PBE run on Ag2MnGeS4 (I-42m) (remark: not the ground state) finished: hole mass (harmonic mean over directions) = 0.675 m_e, largest spin moment on one atom = 4.610 μB
PET-OMAD-S (machine-learned potential) run on L12 LuAl3 (Pm-3m), at the lattice parameters of LuGa3 finished: longitudinal speed of sound in a polycrystal = 5.033 km/s, transverse speed of sound in a polycrystal = 3.087 km/s, elastic Debye temperature = 388.3 K
r2SCAN+rVV10 run on SrAl2TiO6 (P4/mmm) finished: calculated band gap = 0.6 eV
PBEsol run on cubic perovskite cesium lead fluoride, under biaxial strain of +0.75% in the (001) plane finished: volume = 22 Å³ per atom; vs experimental value: unstrained CsPbF3 (Pm-3m): volume = 22.12 Å³/atom (diffraction)
PBE run on ZrMoO5 (Pmn21) finished: volume = 15 Å³ per atom
SevenNet-l3i5 (machine-learned potential) run on Pb2ZrSnO6 (P4/mmm) finished: lowest optical phonon at the zone centre (negative if imaginary) = -154.0 cm⁻¹
GFN1-xTB (tight binding) run on WMoSe4, atomically thin sheet, biaxially strained in plane by +1% finished: energy relative to the unstrained cell = 2.101 meV/atom, mean in-plane stress, positive in tension = 1.038 N/m
PET-OMAD-S (machine-learned potential) run on CdTiAs2 (R3m) finished: bulk modulus = 34 GPa
r2SCAN run on Fe2PtNi (Pmmm) finished: magnetic moment = 1.7 μB per atom
optB88-vdW run on W2VN3 (P-6) (remark: doubtful) finished: magnetic moment = 0.1 μB per atom
LDA run on Hg4Te3Se (P-43m), uniaxial strain ε = +1.6% along [110] finished: energy relative to the unstrained cell = 0.929 meV/atom, uniaxial stress, positive in tension = 0.628 GPa
PET-MAD-S 1.6 (machine-learned potential) run on InGa3Al4N8 (Pm) finished: volume = 11 Å³ per atom
PBE run on LuAl3O6 (R3) finished: lattice constant a = 5.040 Å, lattice constant c = 13.39 Å, density = 5.951 g/cm³, mean distance to the nearest neighbour = 1.915 Å, shortest distance from Al to its first shell of neighbours = 1.867 Å, longest distance from Al to its first shell of neighbours = 2.017 Å
PET-OMat-S (machine-learned potential) run on Li2IrIn (F-43m), 5 GPa finished: volume = 15 Å³ per atom; vs experimental value: Li2IrIn (Fm-3m) at ambient pressure: volume = 17.01 Å³/atom (diffraction)
PET-OMat-S (machine-learned potential) run on InGaAl5As7 (Cm), uniaxial strain ε = +2% along [010] finished: energy relative to the unstrained cell = 2.761 meV/atom, uniaxial stress, positive in tension = 1.825 GPa
PET-OMat-S (machine-learned potential) run on L21 TiCo2Mn, shear strain of +3.6% between the [110] and [001] directions finished: energy relative to the unstrained cell = 5.246 meV/atom, shear stress = 3.749 GPa